First-principles data

Within DFT (r2SCAN), nickel beryllium boride (NiBeB) (Cmcm) is found to have a V/N of 8 Å³ per atom.
Within r2SCAN+U, barium nickel chromium oxide (Ba2NiCrO6) (Fm-3m) is found to have a V/N of 12 Å³ per atom.
Experimentally, CuCl (zincblende, F-43m) has a band gap of 3.4 eV. copper chloride (CuCl) (P63) was studied in hybrid DFT (HSE06), where its theoretical minimum vertical gap between the valence and conduction bands equals 3.41 eV.
Experimentally, Cr3C2 (Pnma) has a volume of 9.02 Å³/atom (diffraction). Within DFT (r2SCAN), chromium carbide (Cr3C2) (Pnma) is found to have a V/N of 9 Å³ per atom.
intermetallic Mn2RhPt2 (I4mm) was studied in DFT-PBE, where its largest site-resolved magnetic moment equals 3.53 Bohr magnetons, its volume magnetization μ0M equals 0.00 T, its abs(P(EF)) equals 0.0 % and its energy change from FM to the most stable non-FM ordering equals -321 meV per magnetic atom.
TlTeBrF6 (R3m) was studied in hybrid DFT (HSE06), where its theoretical minimum vertical gap between the valence and conduction bands equals 3.10 eV.
Within DFT-PBE, Mg2NiSn (P63/mmc) is found to have a theoretical band gap of 0.0 eV.
HfSiTe (P4/nmm) was studied in HSE06+D3, where its theoretical band gap equals 0.0 eV.
chromium technetium fluoride (CrTcF6) (P4/m) was studied in r2SCAN+U, where its crystal density equals 3.91 g/cm^3 and its decomposition energy ΔEd (compound minus competing phases) equals 75 meV/atom.
Within r2SCAN+rVV10, potassium silver vanadium selenide (K2AgVSe4) (Fddd) is found to have a crystal density of 2.72 g/cm^3, a decomposition energy ΔEd (compound minus competing phases) of 166 meV/atom and an atomization energy per atom of 3.42 eV per atom.
OsSiSe (Pmn21) (no spin) was studied in DFT (r2SCAN), where its E_form equals -0.3 eV per atom.
Within DFT (r2SCAN), samarium rhodium germanide (SmRhGe3) (I4mm) is found to have a crystal density of 8.16 g/cm^3, a decomposition energy ΔEd (compound minus competing phases) of 9 meV/atom and a total DOS at the Fermi energy of 0.29 per eV per atom.
lanthanum lutetium hafnium oxide (La3LuHf4O14) (R-3m) was studied in r2SCANh, where its theoretical band gap equals 5.2 eV.
gadolinium rhodium hydride (GdRh5H4) (P1) was studied in DFT (r2SCAN), where its E_form equals -0.2 eV per atom.
Within DFT-PBE, Ti3O3(BO3) (P63/m) is found to have a V/N of 11 Å³ per atom.
lead zinc tin oxide (PbZn2SnO6) (R3) was studied in r2SCAN+rVV10, where its crystal density equals 7.86 g/cm^3, its decomposition energy ΔEd (compound minus competing phases) equals 42 meV/atom and its atomization energy per atom equals 4.22 eV per atom.